At the AM05 level, CdPb4Se5 in I4/mmm shows an energy of formation of -0.5 eV per atom.
At the MS-PBEl level, Al7As2P5 in I-4m2 shows a calculated band gap of 1.8 eV.
At the OFR2 level, LuFeC2 in P4/nmm shows a net moment of 0.2 μB per atom.
According to rev-vdW-DF2, C2CaF6O6S2 in R-3 ((0001) in-plane biaxial strain of +2.4%) has a mean electron mass of 0.86 electron masses.
At the PBEsol level, Pd2GaPb3 in Fmm2 shows a calculated band gap of 0.0 eV.
At the r²SCAN level, MnGeSb2O8 in Cmmm (remark: not the ground state) shows a longitudinal speed of sound in a polycrystal of 7.265 km/s, a transverse speed of sound in a polycrystal of 3.942 km/s and an elastic Debye temperature of 587.6 K.
According to r²SCAN, ordered WSi1.5Ge0.5 in Amm2 (-2.4% strain applied along the [100] axis) has a volume of 14 Å³ per atom.
According to LDA, AgCsSe in Cmcm (remark: doubtful: it includes the strain energy of another functional's geometry) has an energy of formation of -0.7 eV per atom.
At the r2SCAN+D3(BJ) level, AlGaSe3 in Cmc2_1 (-1% strain applied along the [001] axis) shows a mean electron mass of 0.21 electron masses.
According to mBJ, ordered CsAl0.5Ga0.5C2O6 in P-1 (-1% strain applied along the [100] axis) has a calculated band gap of 6.4 eV.
At the r2SCAN+D3(BJ) level, Zr2SnSSe5 in Cm (+1.6% biaxial strain in the (001) plane, other dimensions held) shows an energy relative to the unstrained cell of 5.113 meV/atom and a mean in-plane stress, positive in tension of 1.986 GPa.
At the MACE-MPA-0 (machine-learned potential) level, Ag2PdAu9 in C2/m shows a bulk modulus of 126 GPa.
According to HSE06, BaLuCuFeO5 in P4mm (+0.75% uniaxial strain along [110]) (remark: not the ground state) has a largest spin moment on one atom of 4.140 μB.
According to vdW-DF2, C14H26PdO6 in P-1 has a calculated band gap of 2.4 eV.
According to rev-vdW-DF2, ordered SnSe0.25S0.75 in Cm (ordered, space group Cm, 50% unlike pairs) has a volume of 25 Å³ per atom.
At the SevenNet-l3i5 (machine-learned potential) level, Cu2Ir3Ru in P4mm shows a bulk modulus of 186 GPa.
According to r²SCAN, As4CaCd5 in P-3m1 has a calculated band gap of 0.0 eV.
At the r2SCAN+D3(BJ) level, C6H8N10O10 in P-1 (at 1.5 gigapascals) shows a volume of 9 Å³ per atom. Experimentally, C6H8N10O10 (P-1) at ambient pressure has a volume of 10.11 Å³/atom (173 K, diffraction).
According to LDA, VSb2S6 in R3 has a density of states within about 0.2 eV of the Fermi level of 0.389 states/eV per atom.
According to revTPSS, Cd3CeLaPb3 in P-4m2 (remark: doubtful: it includes the strain energy of another functional's geometry) has an energy of formation of -0.3 eV per atom.
At the PBEsol level, ordered Mg0.25Zn0.25Hg0.5Te in I-42m shows a density of 6.394 g/cm³, a mean distance to the nearest neighbour of 2.701 Å, a lattice constant a of 6.413 Å, a lattice constant c of 12.65 Å and a mean distance from the Zn site to its 4 nearest neighbours of 2.637 Å.
According to LDA, ordered Cd0.8Zn0.2S in I-4m2 ((001) in-plane biaxial strain of -2.4%) has a calculated band gap of 1.0 eV.
At the r²SCAN level, ordered La4AsSbSe0.5S1.5 in C2/m shows a density of states within about 0.4 eV of the Fermi level of 0.420 states/eV per atom.
At the N12 level, Li4O5U in I4/m ((001) in-plane biaxial strain of +2.25%) shows a static permittivity of 17.
According to HSE06, CsH2O8P2Sc in P2_1/c (+1.5% strain applied along the [100] axis) has a calculated band gap of 7.1 eV.
According to PET-OMat-S (machine-learned potential), AlGeMn2Pd2Ti2 in P-4m2 has a lowest optical phonon at the zone centre (negative if imaginary) of 106.6 cm⁻¹.
According to PBEsol, FeCu2 in Fmmm (remark: not the ground state) has a net moment of 0.0 μB per atom.
At the MACE-MPA-0 (machine-learned potential) level, Ni5PtSi3 in Amm2 shows a shear modulus (Hill average) of 49.04 GPa, a Young's modulus (Hill average) of 135.1 GPa, a Poisson's ratio (Hill average) of 0.377, a longitudinal speed of sound in a polycrystal of 5.308 km/s, a transverse speed of sound in a polycrystal of 2.357 km/s and an elastic Debye temperature of 346.1 K.
At the r²SCAN level, LiCuHgSnTe4 in I-4 shows a volume of 32 Å³ per atom.
At the r²SCAN level, Ca2FeO6Ta in P4/mmm shows an energy of formation of -2.9 eV per atom.
According to MS-B86bl, NbSbZr2 in P4/mmm has an energy of formation of -0.4 eV per atom.
At the r²SCAN level, AgAuHf in I4mm shows an energy of formation of -0.3 eV per atom.